Calculated properties

Calculations on zinc-blende GaN with Tersoff (force field) yield a mean atomic volume of 11.4 Å³ per atom. Measurements on GaN (P63mc) find a volume of 11.52 Å³/atom (diffraction).